Simulation summary

At the DFT (r2SCAN) level, LaLiO2 (R-3m) shows a density of 4.133 g/cm³, a mean distance to the nearest neighbour of 1.946 Å, a lattice constant a of 3.767 Å, a lattice constant c of 17.44 Å and a mean distance from the Li site to its 2 nearest neighbours of 1.778 Å.

According to SevenNet-l3i5+D3(BJ) (machine-learned potential), BiNO2F6 (Cmmm) has a volume of 15.4 Å³/atom.

At the DFT (r2SCAN) level, Tl2Li3Br5 (C2/m) shows a formation energy of -1.52 eV/atom.

According to DFT (PBEsol), Zr2PbBa3O9 (P-3m1) has a mean electron effective mass of 0.64 m_e.

At the DFT (PBEsol) level, HgGa4P4Se (R3m) shows a hole mass (harmonic mean over directions) of 0.238 m_e, a shear modulus (Hill average) of 40.39 GPa, a Young's modulus (Hill average) of 103.2 GPa, an elastic constant C11 of 136.5 GPa and an elastic constant C12 of 44.59 GPa.

According to PET-MAD-S 1.6 (machine-learned potential), ordered Zn0.5Hg0.5S (I-42d) has an elastic constant C44 of 31.11 GPa, a highest zone-centre vibration of the computed cell of 308.6 cm⁻¹, a Poisson's ratio (Hill average) of 0.350, a longitudinal speed of sound in a polycrystal of 3.904 km/s, a transverse speed of sound in a polycrystal of 1.877 km/s and an elastic Debye temperature of 222.4 K.

At the PET-OMat-S (machine-learned potential) level, Ag3ScLa2 (P4/mmm) (remark: without LO-TO splitting) shows a highest zone-center phonon frequency of 158 cm-1.

According to DFT (r2SCAN), CaPtP (P-6m2) has a phonon-limited resistivity at 300 K of 23.1 μΩ cm.

At the DD-r2SCANH level, SrNa2GeCl6 (R3) shows a calculated band gap of 6.57 eV.

According to rVV10, Ga2In2S3Se (P3m1) (at p = 3 GPa) has a volume of 23.8 Å³/atom.

At the PET-OMAD-S (machine-learned potential) level, Rh2ZnMgN2 (P4/mmm) shows a shear modulus (Hill average) of 81.62 GPa, a Young's modulus (Hill average) of 212.4 GPa, an elastic constant C11 of 238.2 GPa, an elastic constant C12 of 99.12 GPa, an elastic constant C13 of 97.20 GPa and an elastic constant C33 of 691.2 GPa.

At the DFT (PBEsol) level, CsGeSbI6 (P312) shows a bulk modulus of 10 GPa.

At the PET-OMAD-S (machine-learned potential) level, PtNb (P4/mmm) shows a shear modulus (Hill average) of 118.9 GPa, a Young's modulus (Hill average) of 302.0 GPa, an elastic constant C11 of 414.6 GPa, an elastic constant C12 of 80.45 GPa, an elastic constant C13 of 154.9 GPa and an elastic constant C33 of 362.3 GPa.

According to DFT (r2SCAN), Ga2SiTe (I-42d) (remark: without LO-TO splitting) has a highest zone-center phonon frequency of 407 cm-1.

According to r2SCAN+SOC, NbW2TaP4 (P-6m2) has a calculated band gap of 0.00 eV.

According to r2SCAN+rVV10, YHBrI (P63mc) (at p = 3 GPa) has a volume of 22.3 Å³/atom.

According to DFT (PBEsol), InGaAl2P4 (P-42m) (+2.4% uniaxial strain along [001], other dimensions held) has a lowest optical phonon at the zone centre (negative if imaginary) of 79.53 cm⁻¹.

At the PBEsol+D3 level, InKO2 (P-3m1) shows a volume of 14.5 Å³/atom.

At the DFT (PBEsol) level, Tl2LiRbBrCl3 (Pm) shows a mean electron effective mass of 0.81 m_e.

At the DFT (LDA) level, K2Fr2OCl2 (I4/mmm) shows a mean electron effective mass of 0.32 m_e.

At the DFT (r2SCAN) level, GaV4C2P (P-6m2) shows a resistivity from phonons at 300 K (in the basal plane) of 21.25 μΩ cm, a resistivity from phonons at 300 K (along c) of 77.96 μΩ cm, an electron-phonon coupling constant λ of 0.292 and an electrons' mean free path at 300 K of 6.571 nm.

At the MACE-MPA-0 (machine-learned potential) level, hexagonal-diamond Ge (P63/mmc) (-1% uniaxial strain along [1-100]) shows an energy relative to the unstrained cell of 0.894 meV/atom and a uniaxial stress, positive in tension of -1.212 GPa.

According to MACE-MPA-0 (machine-learned potential), Sn2NiAuPd (P3m1) has a lowest optical phonon at the zone centre (negative if imaginary) of 56.65 cm⁻¹.

According to DFT (r2SCAN), tetragonal potassium azide has a volume of 16.3 Å³/atom. Measurements on it find a volume of 16.62 Å³/atom (diffraction).